First-principles data

rhombohedral LiNaRbAsCl6 [R3, No. 146]; r2SCAN meta-GGA; volume: 29.0 Å³ per atom
rhombohedral ZnV2N [R-3m, No. 166]; DFT (PBEsol); volume: 11.3 Å³ per atom
monoclinic In2Al6As6BiSb [Cm, No. 8]; r2SCAN meta-GGA; volume: 26.1 Å³ per atom
orthorhombic cerium gallate [Pnma, No. 62]; r2SCAN meta-GGA; volume: 11.7 Å³ per atom
cubic AlCo2Zr [Pm-3m, No. 221]; HSE12s (remark: doubtful); volume: 15.6 Å³ per atom
cubic RhLiK2F6 [Fm-3m, No. 225]; DFT (PBEsol); volume: 12.9 Å³ per atom
monoclinic NbTiS4 [P2/m, No. 10]; r²SCAN+D3(BJ); volume: 19.1 Å³ per atom
tetragonal Ga2Co2RhIrHf2 [P-4m2, No. 115]; DFT (PBEsol); volume: 14.3 Å³ per atom
tetragonal Zn3Au2Rh [P4/mmm, No. 123]; DFT (PBEsol); volume: 14.6 Å³ per atom
wurtzite-stannite SnHgAg2Se4; DFT (PBEsol); volume: 27.4 Å³ per atom [measured: volume 27.13 Å³/atom (diffraction)]
tetragonal Bi3Mg4Rb4As [I4mm, No. 107]; DFT (PBEsol); volume: 33.5 Å³ per atom
monoclinic GaPd6Ca2 [C2/m, No. 12]; HISS; volume: 18.2 Å³ per atom
tetragonal B2CS [I-42d, No. 122]; MACE-MPA-0 (machine-learned potential); volume: 9.2 Å³ per atom
monoclinic SiGeO4 [C2, No. 5]; r2SCAN meta-GGA; volume: 13.7 Å³ per atom
MnV3Cr3Ru [Pmmm]; DFT (PBEsol); volume: 11.9 Å³ per atom
cubic Au2CaBa [Fm-3m, No. 225]; r2SCAN meta-GGA; volume: 28.0 Å³ per atom
tetragonal BiPdMg2 [P4/mmm, No. 123]; DFT (PBEsol); volume: 20.7 Å³ per atom
CsReCl6 [R-3]; r2SCAN meta-GGA; volume: 28.7 Å³ per atom
tetragonal PbSnLa2O2 [P4mm, No. 99]; rev-vdW-DF2; volume: 23.6 Å³ per atom
Y4CNS2 [P2/m]; HISS; volume: 18.1 Å³ per atom
ReWCr10 [P-1]; HISS+SOC; volume: 11.9 Å³ per atom
CrAl8 [I4/mmm]; PET-OMat-S (machine-learned potential); volume: 15.8 Å³ per atom
Al2GeSe [I-42d]; DFT (PBEsol); volume: 23.8 Å³ per atom
Bi3Sb2Se [C2/m]; r²SCAN+rVV10; volume: 30.4 Å³ per atom
triclinic Ir4P3N5 [P1, No. 1]; N12; volume: 11.1 Å³ per atom
orthorhombic WV2TaTe8 [Imm2, No. 44]; rVV10; volume: 26.9 Å³ per atom
tetragonal ZnSr4 [I4/mmm, No. 139]; PET-OMat-S (machine-learned potential); volume: 44.4 Å³ per atom
tetragonal Pt6SiGe [I-42m, No. 121]; r²SCAN+SOC; volume: 15.0 Å³ per atom
YNbAsO [P4/nmm]; SevenNet-0 (machine-learned potential); volume: 18.0 Å³ per atom
monoclinic Ga2AlInP3As [Pm, No. 6]; PET-OMat-S (machine-learned potential); volume: 22.9 Å³ per atom
monoclinic TiCsO6I [C2, No. 5]; SevenNet-l3i5 (machine-learned potential); volume: 18.0 Å³ per atom
monoclinic PtLiNa3O4 [Cm, No. 8]; r2SCAN meta-GGA; volume: 12.6 Å³ per atom